* TiSTe (P3m1, #156): PBE+D3(BJ) density of states within about 0.4 eV of the Fermi level 0.438 states/eV per atom
* ordered In₀.₇₅Ga₀.₂₅P₀.₅As₀.₅ (R3m, #160), Si-on-As substitution (Si_As) (next to 3 Ga and 1 In), site fraction 1/8: AM05 (remark: doubtful: it includes the strain energy of another functional's geometry) substitution energy 1.4 eV
* WMoN2 (P3m1): SevenNet-l3i5 (machine-learned potential) bulk modulus 288 GPa
* AgGaTe₂ (I4̄2d, #122): r2SCAN volume 31 Å³/atom; vs lab value: volume = 29.51 Å³/atom (diffraction)
* 1T-HfS2 (P-3m1), sheet, 4 layers: SevenNet-0+D3(BJ) (machine-learned potential) cleavage energy 0.4 J/m2
* CdInAlO₄ (R3m, #160): HSE06 calculated band gap 2.4 eV
* LiMg₂(0001) surface (P6₃/mmc, #194), d_slab = 15.1 Å: PBE surface energy 0.7 J/m2
* zinc-blende BP (F-43m), neutral B-on-P antisite, 54-atom cell: HSE06 (remark: doubtful: the moment doesn't fit the electron count, so bands are partly filled on this k-mesh) calculated widest gap near the Fermi level 1.585 eV, calculated gap between filled and empty levels 0.000 eV, net spin moment of the cell 1.25 μB, largest spin moment on one atom 0.143 μB; vs lab value: undoped BP (adamantine, F-43m): band gap = 2.0 eV (300 K)